First-principles data

Formula  Symmetry  Case  expt.  Functional  Calculated band gap [eV]
intermetallic Pt₅Al  P4/mmm  -  -  HSE06  0.00
FNaRaS  P4/nmm  -  -  MS-PBEl  3.50
MgS₃Se₃Zn₅  P3m1  (0001) plane strained biaxially by +2.4%, remaining dimensions unchanged  -  HSE06  2.65
CLu₂N₂O₂  P6₃/mmc  in the Y₂CN₂O₂ lattice  -  HSE06  5.02
intermetallic MoMnFeAl  P4mm  (100) plane strained biaxially by +1.2%  -  PBEsol  0.00
intermetallic CrW₃Cu₄Al₄  I4mm  -  -  BEEF-vdW  0.00
zircon lutetium orthovanadate  -  (001) plane strained biaxially by +2.4%  unstrained LuVO4 (I41/amd): band gap 3.87 eV (luminescence excitation spectra)  PBEsol  2.94
MoIr5Al4  P4/mmm  -  -  HSE06  0.00
As₂In₄PSb  Pmm2  -  -  HISS+SOC  0.45
HgCd4SeTe4  R3m  +1.5% biaxial strain in the (0001) plane, other dimensions held  -  LDA  0.00
indium monosulfide  R3̄m  -  InS (Pnnm): band gap 1.9 eV (single crystal, 300 K, optical measurements)  HSE06  1.64
Al₃As₄Bi₂Ga₂In  Cm  -  -  PBEsol  0.00
WMoSiGe3  Cm  +1% uniaxial strain along [100]  -  HSEsol  0.00
Si2GeSn  P3m1  -  -  LDA (VWN)  0.00
intermetallic Mg₄LaZn₃  P4/mmm  -  -  PBEsol  0.00
Zr3RuAl3Sn2  P-62m  -  -  OFR2  0.00